First-principles data

Calculations on alpha-MgH2 (shear strain of +6.75% between the [001] and [100] directions) with PBEsol yield an average nearest-neighbor distance ⟨d_NN⟩ of 1.923 Å, a shortest Mg–neighbor distance in the first coordination shell of 1.923 Å and a first-shell Mg bond distance (max.) of 1.973 Å.
With PET-MAD-S 1.6 (machine-learned potential), we obtain for rock salt CaO [#225] (P = 5 GPa) an average volume per atom of 13.2 A^3/atom. Measurements on CaO (Fm-3m) at ambient pressure find a volume of 13.95 Å³/atom (298 K, diffraction).
Calculations on ordered AlSb0.5P0.5 [#166] with PBE yield an average volume per atom of 19.9 A^3/atom.
Calculations on AgPdSn2 [#164] with MACE-MPA-0 (machine-learned potential) yield a lowest optical phonon frequency at Γ (imaginary shown as negative) of 69.25 cm⁻¹.
Calculations on bcc V with PBEsol yield an electronic DOS in a window of about ±0.2 eV centered on the Fermi energy of 1.748 states/eV per atom and an average electron speed at the Fermi level of 4.057 10⁵ m/s.
With optB88-vdW, we obtain for Hf4CN2 [#139] (remark: doubtful: it includes the strain energy of another functional's geometry) an E_form of -1.45 eV atom⁻¹.
With PBEsol, we obtain for cubic Laves phase HfW2 (-1% axial strain in the [111] direction) a bulk resistivity at room temperature of 10.9 uOhm cm.
Calculations on CdZn2S2Te [#156] with PBEsol yield an E_form of -0.56 eV atom⁻¹.
With HSE06@PBE, we obtain for rock salt NaCl (P = 4 GPa) a theoretical E_g (direct) of 7.027 eV. Measurements on NaCl (rock-salt, Fm-3m) at ambient pressure find a band gap of 8.5 eV (approximate).
With WC, we obtain for LaScP2 [#123] a theoretical energy band gap of 0.00 eV.
With PBE0@PBE, we obtain for cubic CdF2 (P = 3 GPa) a theoretical energy band gap of 6.00 eV. Measurements on CdF2 (Fm-3m) at ambient pressure find a band gap of 8.0 eV (approximate).
Calculations on wurtzite GaN [#186] (under uniaxial strain of -3% in the [0001] direction, other dimensions fixed) with PBEsol yield an average nearest-neighbor distance ⟨d_NN⟩ of 1.924 Å, a shortest N–neighbor distance in the first coordination shell of 1.924 Å and a first-shell N bond distance (max.) of 1.930 Å.